DFT results

- NbSiC₂ in #186: GGA-PBE formation energy from the elements 0.10 eV/atom
- AlGaO₃ in #8: GW (G0W0@PBE) calculated band gap Eg 5.82 eV; vs measured: AlGaO3 (alloy, R-3c): band gap = 6.45 eV (film, XPS energy-loss onset)
- LiNbO3-type manganese metastannate, biaxial ε∥ = -4.5%, (0001) plane: GGA-PBE magnetic moment 0.00 Bohr magnetons per atom
- SrPbHf₂O₆ in #38, uniaxially strained by -0.8% along [010]: GGA-PBEsol E(ε) − E(0) 0.742 meV per atom, σ_uniaxial (tensile > 0) -1.955 GPa
- L21 Ni₂MnIn, biaxially strained by -2.4% in the (001) plane, cell otherwise fixed: GGA-PBE mean NN distance 2.578 Å, shortest In–neighbor distance in the first coordination shell 2.578 Å, d_max from In to its first coordination shell 2.578 Å
- 1T-tantalum(IV) selenide in #164: DFT-LDA V/N 20.4 Å³ per atom; vs measured: TaSe2 (P63/mmc): volume = 21.58 Å³/atom (diffraction)
- Mg2HgZnO4 in P4/mmm: HSE03 calculated band gap Eg 0.00 eV
- ordered Mg₀.₅Cd₀.₅GeP₂ in #82, biaxial ε∥ = -2.4%, (001) plane: revTPSS calculated band gap Eg 1.51 eV
- ordered Zr₀.₅Ti₀.₅Si in #47, at 16 GPa: LDA (VWN) calculated band gap Eg 0.00 eV
- ordered Hf₀.₅Zr₀.₅Se₂, freestanding sheet, in-plane uniaxial ε = +2.4%, ⊥ shortest lattice translation: GGA-PBEsol calculated band gap Eg 0.37 eV
- AgFeMnO4 in Imma: PET-OMat-S (machine-learned potential) (remark: not the ground state) softest optical mode frequency at q = 0 (negative if unstable) 84.55 cm-1
- CuPt-ordered In₀.₅Ga₀.₅As, biaxially strained by +3.6% in the (0001) plane, cell otherwise fixed: PET-OMat-S (machine-learned potential) (remark: without LO-TO splitting) highest optical phonon frequency at Γ 218 cm-1